We ran DFT (PBEsol) on marcasite FeTe$_2$ (Pnnm, No. 58) and found that its lattice constant a is 5.174 Å, its lattice constant b is 6.162 Å, its lattice constant c is 3.834 Å, its density is 8.451 g/cm³, its mean distance to the nearest neighbour is 2.515 Å and its shortest distance between two atoms is 2.515 Å. In experiments on it, a = 5.29, b = 6.27, c = 3.86 Å (on the paper's own axes) and the density is 8.094 g/cm³ (300 K).
We ran DFT (PBE) on HgZnSeTe(11$\bar{2}$0) surface (R3m, No. 160) (t$_{film}$ = 6.6 Å) and found that its surface energy is 0.11 J/m².
When Al substituting for Si (next to 5 Si and 5 W) in W3MoSi8 (Pmmm) (1 in 16) is calculated with SevenNet-l3i5 (machine-learned potential), the substitution energy is -0.01 eV.
We ran MACE-MPA-0+D3(BJ) (machine-learned potential) on tin incorporated on the yttrium sublattice (site 1 of 2) in Y$_3$InN$_4$ (yttrium indium nitride) (R$\bar{3}$m, No. 166) (1 out of 12) and found that its substitution energy is 4.60 eV.
When a (001) slab of HfZrO$_4$ (hafnium zirconium oxide) (P2$_1$/c, No. 14) (t$_{film}$ = 5.4 Å) is calculated with DFT (PBEsol), the electron affinity is 3.16 eV.
When a (11$\bar{2}$0) slab of AlN (aluminum nitride) (t$_{film}$ = 6.3 Å) is calculated with PET-OMat-S (machine-learned potential), the surface energy is 2.23 J/m².
We ran PBE+D3(BJ) on oxygen incorporated on the chlorine sublattice in β-ZrNCl (1 out of 8) (remark: doubtful) and found that its net spin moment of the cell is 0.158 μB and its largest spin moment on one atom is 0.028 μB.
When Nb$_3$Ta$_2$CN$_4$(110) surface (I4/mmm, No. 139) (t$_{film}$ = 4.4 Å) is calculated with DFT (PBE), the density of states within about 0.2 eV of the Fermi level is 0.555 states/eV per atom.
When palladium incorporated on the silver sublattice in Lu$_2$IrAgBi$_2$ intermetallic (R3m, No. 160) (1 out of 4) is calculated with DFT (PBE), the density of states within about 0.4 eV of the Fermi level is 0.174 states/eV per atom.
When ScTiN$_2$ (scandium titanium nitride) (P3m1, No. 156) is calculated with DFT (PBEsol), the formation energy is -2.03 eV per atom.
We ran PBE+D3(BJ) on ZrSnS2Se2 (P2/m) and found that its volume is 23.9 Å³ per atom.
When Al substituting for Sn in VCo2Sn (Fm-3m) (1 in 8) is calculated with r2SCAN meta-GGA (remark: doubtful), the density of states within about 0.4 eV of the Fermi level is 0.456 states/eV per atom and the spin polarisation near the Fermi level is 92.92 %.
We ran PW91 on SrFe2As2 (I4/mmm) and found that its density of states within about 0.2 eV of the Fermi level is 0.570 states/eV per atom.
We ran DFT (PBEsol) on PdPtTe$_2$ (palladium platinum telluride) (P$\bar{3}$m1, No. 164) and found that its lattice constant a is 4.183 Å and its lattice constant c is 5.599 Å.
When SiGe (P3m1, No. 156) is calculated with r2SCAN meta-GGA, the formation energy is 0.02 eV per atom.
When β-Co(001) surface (t$_{film}$ = 19.0 Å) is calculated with DFT (PBEsol), the magnetic moment is 1.67 μB per atom.
We ran DFT-LDA on carbon incorporated on the nitrogen sublattice (next to 1 Al and 3 Ga) in GaAlN$_2$ (gallium aluminum nitride) (P3m1, No. 156) (1 out of 18) (remark: doubtful: the moment doesn't fit the electron count, so bands are partly filled on this k-mesh) and found that its net spin moment of the cell is 0.788 μB and its largest spin moment on one atom is 0.315 μB.
When TiGeSi(001) surface (C2/c, No. 15) (t$_{film}$ = 10.9 Å) is calculated with PW91, the density of states within about 0.2 eV of the Fermi level is 0.686 states/eV per atom.
We ran r2SCAN meta-GGA on the (0001) surface of ilmenite NiTiO3 (R-3) (9.2 Å film) and found that its electron affinity is 3.84 eV.
When Ge$_5$STe$_4$ (Cm, No. 8) is calculated with DFT-LDA, the theoretical band gap is 0.41 eV.
We ran HSE06@PBE on gallium incorporated on the aluminum sublattice (site 1 of 5) in Al$_5$P$_3$As$_2$ (R3m, No. 160) (1 out of 15) and found that its theoretical widest gap near the Fermi level is 2.003 eV and its theoretical gap between filled and empty levels is 2.003 eV.
When a neutral vacant gallium site (site 2 of 2) in In$_4$Ga$_3$AlN$_8$ (indium gallium aluminum nitride) (P$\bar{4}$, No. 81) (32 atoms/cell) is calculated with r2SCAN meta-GGA, the net spin moment of the cell is 1.074 μB and the largest spin moment on one atom is 0.243 μB.
We ran PBE0@PBE on a (11$\bar{2}$0) slab of MgZnSe$_2$ (magnesium zinc selenide) (P3m1, No. 156) (t$_{film}$ = 8.2 Å) and found that its electron affinity is 3.00 eV.
When the (11-20) surface of Cd2SSe (P3m1) (8.6 Å film) is calculated with PBE+D3(BJ), the ionization energy is 6.06 eV.
When a (001)-oriented film of Pt$_2$GeSi (film thickness ~7 Å, plane indexed on the ordered lattice, V replacing the outermost Ge atoms) is calculated with r2SCAN+rVV10, the density of states within about 0.2 eV of the Fermi level is 0.473 states/eV per atom, the spin polarisation near the Fermi level is 15.28 % and the largest spin moment on one atom is 2.252 μB.
When a (11$\bar{2}$0) slab of HfZrN$_2$ (hafnium zirconium nitride) (P$\bar{6}$m2, No. 187) (t$_{film}$ = 4.7 Å) is calculated with DFT-LDA, the surface energy is 3.04 J/m².
We ran PET-MAD-S 1.6 (machine-learned potential) on the (10-10) surface of GaSe (P63/mmc) (6.5 Å film) and found that its surface energy is 0.25 J/m².
When ReMo$_3$S$_5$Se$_3$ (Pm, No. 6) is calculated with rev-vdW-DF2, the lattice constant a is 5.561 Å, the lattice constant b is 3.213 Å, the lattice constant c is 12.60 Å, the density is 6.430 g/cm³, the mean distance to the nearest neighbour is 2.434 Å and the β of the conventional cell is 90.13 °.
When a (0001) slab of Ni$_2$O$_3$ (nickel oxide) (R$\bar{3}$c, No. 167) (t$_{film}$ = 8.8 Å) is calculated with DFT (PBE), the electron affinity is 5.15 eV.
We ran AM05 on open-framework Si (Si24) (Cmcm, No. 63) and found that its theoretical smallest direct gap is 0.557 eV. When Si (Cmcm) is measured, the smallest direct gap is 1.39 eV (powder, optical absorption edge).
When a neutral Hf-on-Nb antisite in HfNbS4 (P-3m1) (24-atom cell, from the pure elements) is calculated with DFT-LDA (remark: doubtful: it includes the strain energy of another functional's geometry), the formation energy is -1.65 eV.
We ran GLLB-SC on a 2D slab of Mo$_4$TeS$_3$Se$_4$ and found that its electron effective mass is 0.50 electron masses.